Calculated properties

Formula  Space group  Theory  Remark  Result  observed
LaCu4Al  Cmmm  r2SCAN meta-GGA  -  magnetic moment 0.0 μ_B/atom  -
In2Te  P-3m1  r2SCAN meta-GGA  -  mass density 6.35 g/cm³; cohesive energy per atom 2.64 eV per atom; DOS at EF 0.29 per eV per atom  In2Te (phase not stated): density 6.47 g/cm³
O9P3Sb  Cc  r2SCAN meta-GGA  -  mass density 3.07 g/cm³; decomposition energy (negative if stable) 0 meV/atom; cohesive energy per atom 5.04 eV per atom  -
Y5Pb3  P63/mcm  r2SCAN meta-GGA  -  cell volume per atom 29 Å^3/atom  -
MgO6Ta2  Pnma  HSE06 hybrid DFT  -  formation energy from the elements -2.9 eV per atom  -
Zr2O(PO4)2  Cmce  r²SCAN+rVV10  -  cell volume per atom 13 Å^3/atom  volume 13.06 Å³/atom (diffraction)
Mg2Nb2NiO8  C2/c  r²SCAN+U  the magnetic order is undecided  maximum on-site magnetic moment 1.71 μ_B; magnetic polarization J 0.16 T; energetic preference for ferromagnetism over the lowest-lying alternative ordering 0.0 meV per magnetic atom  -
CsSmO2  P63/mmc  r2SCAN meta-GGA  -  cell volume per atom 20 Å^3/atom  volume 19.49 Å³/atom (diffraction)